First-principles data

r2SCAN predicts that a neutral O vacancy in Nb38WO40 [P4] has a change in total supercell magnetisation on introducing a vacancy of 0.00 Bohr magnetons.

r2SCAN predicts that tetragonal Y10Rh3Pd27 [I4, tetragonal] has an average volume per atom of 17.1 Å3/atom.

r2SCAN+rVV10 gives trigonal KGd3S4F2 [P-3m1, trigonal] a theoretical density of 5.01 g cm⁻³, a formation energy ΔE_cp relative to the most competing phases of 52 meV/atom and an energy of cohesion of 5.61 eV/atom.

r2SCAN predicts that trigonal Zr5Cd4PbB8 [P-3m1, trigonal] has a theoretical density of 7.56 g cm⁻³, a formation energy ΔE_cp relative to the most competing phases of 55 meV/atom, an energy of cohesion of 5.42 eV/atom and a density of states at the Fermi energy of 0.28 per eV per atom.

r2SCAN predicts that rhombohedral Sc3Mo8N16 [R-3m, rhombohedral] has a bulk modulus B_0 of 292 GPa.

In the lab, EuF2 (Fm-3m) shows a volume of 16.23 Å³/atom (diffraction). HSE06 predicts that cubic europium(II) fluoride (EuF2) [Fm-3m, cubic] has an average volume per atom of 16.8 Å3/atom.

r2SCAN gives rhombohedral MgHfAs2 [R-3m, rhombohedral] a theoretical density of 7.13 g cm⁻³, a formation energy ΔE_cp relative to the most competing phases of -8 meV/atom, an energy of cohesion of 4.39 eV/atom and a density of states at the Fermi energy of 0.15 per eV per atom.

r2SCAN+U gives MgNiO2 [Pm] a formation energy of -1.89 eV/atom.

r2SCAN gives W3Ni4Pt2 [C2/m] a bulk modulus B_0 of 288 GPa.

r2SCAN predicts that orthorhombic MgTiN2 [Fdd2, orthorhombic] has a magnetic moment per atom of 0.00 μ_B/atom.

r2SCAN+rVV10 gives rhombohedral La2ZrBe4 [R-3m, rhombohedral] a formation energy of -0.07 eV/atom.

BEEF-vdW, on RPBE's structures gives the (011) surface of orthorhombic PtSi [Pnma] (slab: large) an adsorption energy ΔE_H calculated with the BEEF-vdW functional of -0.63 eV, an E_ads of CO (BEEF-vdW) of -0.49 eV and a ΔE_H* − ΔE_CO* (BEEF-vdW) of -0.13 eV.

r2SCAN predicts that Zr2GaAl3 [P63/mmc] has a theoretical density of 5.30 g cm⁻³, a formation energy ΔE_cp relative to the most competing phases of 23 meV/atom, an energy of cohesion of 4.77 eV/atom and a density of states at the Fermi energy of 0.26 per eV per atom.

r2SCAN gives tetragonal Ba12TiO8(O2)6 [I4/mmm, tetragonal] a shear modulus G of 41 GPa and an elastic modulus of 106 GPa.

r2SCAN gives the (110) surface of L12 MnNi3 [Pm-3m] an E_surf of 2.45 J/m2.

r2SCAN predicts that KZr2N3 [P-3m1] has a shear modulus G of 83 GPa and an elastic modulus of 207 GPa.

r2SCAN predicts that the (110) surface of ZrRhGe [F-43m] has an E_surf of 1.53 J/m2.

r2SCAN+rVV10 predicts that CsIr2Sb2 [I4/mmm] has a magnetic moment per atom of 0.00 μ_B/atom.

r2SCAN+rVV10 predicts that trigonal InGa3Te4 [P3m1, trigonal] has an average volume per atom of 31.9 Å3/atom.

HSE06+D3 gives orthorhombic CuHgTeI [Pmma, orthorhombic] a magnetic moment per atom of 0.00 μ_B/atom.

r2SCAN gives the (10-14) surface plane of rhombohedral PmAlO3 [R-3c, rhombohedral] an E_surf of 1.56 J/m2.

r2SCAN predicts that Ga5Al3GeO14 [Cm] has a shear modulus G of 93 GPa and an elastic modulus of 239 GPa.

r2SCAN predicts that Y8MgCd3Se16 [P-4m2] has an ε_elec from r2SCAN of 6.17.

r2SCAN gives the (0001) surface plane of trigonal K7AgV8Te8O48 [P-3, trigonal] an E_surf of 0.36 J/m2.